## Ta2MnPt9 [P4/mmm], on the lattice of Zr2MnPt9
DFT-r2SCAN results
calculated electronic band gap: 0.0 eV

## NaYSSe [R3m, no. 160]
mBJ results
calculated electronic band gap: 2.8 eV

## C4H8N10O8 [P-1, no. 2], (010) biaxial strain, ε = -1.6%
ωB97X results
calculated electronic band gap: 8.6 eV

## CSe2 [Cmce, no. 64]
DFT (LDA) results
calculated electronic band gap: 1.8 eV

## C16H28CuN2O2 [C2/c]
CAM-B3LYP results
remark: doubtful: the cells may be in different spin or electronic states, so their differences needn't come from the stated change
calculated electronic band gap: 5.9 eV

## TiCuSi [P63/mmc, no. 194]
DFT-r2SCAN results
calculated electronic band gap: 0.0 eV

## Mn2V2O7 [C2/c, no. 15]
HSE12s results
calculated electronic band gap: 2.4 eV
experiment: Mn2V2O7 (beta, monoclinic thortveitite-like, C2/m): band gap 1.75 eV (powder, UV-vis diffuse reflectance)

## InSnS3 [C2/m, no. 12]
HSE06+D3(BJ) results
calculated electronic band gap: 1.4 eV